Calculated properties

DFT-r2SCAN gives Ca3SnSe4 (P4/mmm) an electronic contribution to the dielectric constant of 10.90. DFT-r2SCAN gives marcasite FeTe2 (Pnnm) a wave-like tunneling fraction of the lattice thermal conductivity at 300 K from the Boltzmann transport equation with r2SCAN of 0.0 %, an anisotropy factor κ_lat(max)/κ_lat(min) at T = 300 K from the BTE with the r2SCAN meta-GGA of 1.11, a worst-direction phonon thermal conductivity kph at 300 K (Boltzmann transport, r2SCAN) of 17.52 W/mK, a mean ratio of phonon line width to phonon frequency at 300 K (DFT-BTE, r2SCAN) of 0.4 %, a largest principal value of the r2SCAN BTE lattice thermal conductivity tensor at 300 K of 19.40 W/mK and a phonon mean-free-path at a normalised accumulated thermal conductivity of 0.5 at 300 K (Peierls–Boltzmann equation, r²SCAN) of 90.1 nm. DFT-HSE06 predicts that ScF3 (P6/mmm) has a theoretical lowest direct bandgap of 9.16 eV. Experimentally, Pd3Pb (Pm-3m) has a volume of 16.16 Å³/atom (diffraction). DFT-r2SCAN gives Pd3Pb (I4/mmm) an atomic volume of 16.8 Å^3/atom. DFT-r2SCAN gives Hg3Ge3Si5O17 (P1) a mass density of 3.83 g cm⁻³, an E_hull (compound itself excluded from the hull) of 62 meV/atom and a cohesive energy per atom of 5.20 eV per atom. DFT-HSE06 predicts that CaGe2O5 (Pbam) has a theoretical electronic band gap of 4.88 eV. DFT-r2SCAN gives Pt2SeBr2 (I-4m2) a mass density of 8.23 g cm⁻³. r2SCAN+rVV10 gives ThAsPo2 (Cmcm) a heat of formation of -0.85 eV per atom. DFT-r2SCAN predicts that ferruccite (NaBF4) (Cmcm) (remark: without LO-TO splitting) has a maximum zone-center phonon frequency (no LO-TO splitting) of 1106 cm-1. DFT-PBEsol gives Ca2AuGe (Amm2) a mass density of 6.06 g cm⁻³ and a Fermi-level density of states of 0.51 per eV per atom. DFT-r2SCAN gives Na2MgSi5O12 (P2/c) a net spin moment of 0.00 Bohr magnetons per atom. r2SCAN+rVV10 gives SrAs (R-3m) a theoretical electronic band gap of 0.00 eV. In the lab, BiOBr (P4/nmm) shows a formation enthalpy of -297 kJ/mol. DFT-r2SCAN predicts that matlockite-type BiOBr has a heat of formation of -1.24 eV per atom. In the lab, NbON (P21/c) shows a volume of 10.65 Å³/atom (diffraction). optB86b-vdW predicts that NbON (I41md) has an atomic volume of 13.2 Å^3/atom. the Wannier-Mott model (on r2SCAN's masses and permittivity) gives ZnGa2AsP2H3Se (Pm) an a_exc (Wannier-Mott) of 31.6 Å and a Wannier-Mott exciton binding energy of 0.034 eV. r2SCAN+rVV10 gives Ra2LaI2Br5 (P21/m) a lowest optical phonon frequency of 26 cm-1 and a maximum vibrational wavenumber of 159 cm-1. DFT-r2SCAN gives LiCu3Zn2 (P-3m1) a cohesive energy per atom of 2.79 eV per atom and a Fermi-level density of states of 0.266 per eV per atom. DFT-r2SCAN predicts that Mg2Zn3Si4As9 (C2) has an E_hull (compound itself excluded from the hull) of 63 meV/atom, a cohesive energy per atom of 3.20 eV per atom and a Fermi-level density of states of 0.25 per eV per atom. r2SCAN+rVV10 gives Ca3PtO4 (Immm) a net spin moment of 0.00 Bohr magnetons per atom. DFT-r2SCAN predicts that LiZn2GaO4 (Pmn21) has an electron effective mass of 0.31 m_0. r2SCAN+rVV10 with independent particles and r2SCAN+rVV10's gap, at long wavelengths predicts that CsYHgTe3 (Cmcm) (gap: own, wavelength: 2000, thickness: 500) has a long-wavelength refractive index (IPA) of 2.78 and a zero-frequency birefringence at the independent-particle level of 0.295. DFT-PBEsol predicts that Ba8Pt3As (P-3m1) has a mass density of 5.41 g cm⁻³ and a Fermi-level density of states of 0.73 per eV per atom. DFT-r2SCAN predicts that Th2IrSi3 (Imm2) has an atomic volume of 20.7 Å^3/atom. DFT-HSE06 gives CsRbPb2Br6 (Pm) a theoretical electronic band gap of 2.59 eV. As measured, Sb2O4 (cervantite, Pna21) has a formation enthalpy of -907.5 kJ/mol, or -1.568 eV/atom (298.15 K). DFT-HSE06 predicts that β-SbO2 (C2/c) has a heat of formation of -1.34 eV per atom. isotropic Eliashberg theory in PBEsol gives Sc2Tc3Ru (P63/mmc) an isotropic Eliashberg Tc of 10.3 K. PBEsol, Reuss's bound at 300 K gives NbIrSn (F-43m) a bulk modulus in the Reuss approximation at 300 K calculated with the PBEsol functional of 185 GPa. r2SCAN+rVV10 predicts that LiCrSe2 (I41/amd) has a max. atomic moment of 2.94 Bohr magnetons, a saturation magnetization of 0.48 T, an unsigned degree of spin polarisation at EF of 99 % and an energy change from FM to the most stable non-FM ordering of 5.1 meV per magnetic atom. r2SCAN+rVV10 predicts that beta1-K2ThF6 has a net spin moment of 0.00 Bohr magnetons per atom. r2SCAN+rVV10 gives La4Th (I4/m) a mass density of 7.58 g cm⁻³, an E_hull (compound itself excluded from the hull) of 34 meV/atom, a cohesive energy per atom of 4.62 eV per atom and a Fermi-level density of states of 1.60 per eV per atom. r2SCAN+rVV10 predicts that Ba3Pb5S8 (R-3m) has an electron effective mass of 0.33 m_0. DFT-r2SCAN gives Cs2ClF3 (I4mm) a theoretical electronic band gap of 3.57 eV.